When HfO2 (phase not stated) is measured, the electron affinity is 2.5 eV. We ran hybrid DFT (HSE06) on cotunnite HfO2(010) surface (#62) (8.2 Å thick layer) and found that its electron affinity (EA) is 2.74 eV.
When ScHfZn2(110) surface (#123) (4.6 Å thick layer) is calculated with DFT (PBEsol), the work function Φ is 3.70 eV.
In experiments on SnO2 (rutile, P42/mnm), the ionisation energy is 8.5 eV. When SnO2(001) surface (#62) (16.9 Å thick layer) is calculated with DFT (PBEsol), the ionization energy is 8.07 eV.
When Y3ScIn2N6 (#47) is calculated with DFT (PBEsol), the bulk modulus B is 176 GPa.
We ran DFT (r2SCAN) on K2NaUCl6 (Fm-3m) and found that its electron effective mass m* is 0.47 m_e.
We ran SOGGA on UCdO4(010) surface (#65) (3.5 Å thick layer) and found that its ionization energy is 6.59 eV.
When a neutral H interstitial defect in ScAgGa (#157) (relative to the pure elements, supercell of 27 atoms) is calculated with DFT (PBEsol), the ΔE_f is -0.17 eV.
When HfZrCuSi4 (Cmcm) is calculated with MACE-MPA-0 (machine-learned potential), the G_Hill is 99.26 GPa, the polycrystalline Young's modulus (Hill) is 243.1 GPa, the Poisson's ratio from the Hill-averaged bulk and shear moduli is 0.225, the polycrystalline longitudinal sound velocity is 6.458 km s⁻¹, the transverse sound velocity v_t of the polycrystalline aggregate is 3.849 km s⁻¹ and the Θ_D (elastic) is 505.8 K.
We ran HSEsol+SOC on Ag2AuVS4(100) surface (#121) (8.3 Å thick layer) and found that its calculated smallest direct gap is 0.787 eV.
When Ti5Pt4Pd (#123) is calculated with PET-OMat-S (machine-learned potential), the bulk modulus B is 176 GPa.
When Li2MgRuO4 (#10) is calculated with hybrid DFT (HSE06) (remark: doubtful), the calculated max. energy gap near E_F is 1.926 eV.
We ran OFR2 on Bi replacing Se in Sb2SeTe2 (#62) (1 of 8 replaced) and found that its calculated energy gap between occupied and unoccupied states is 0.000 eV.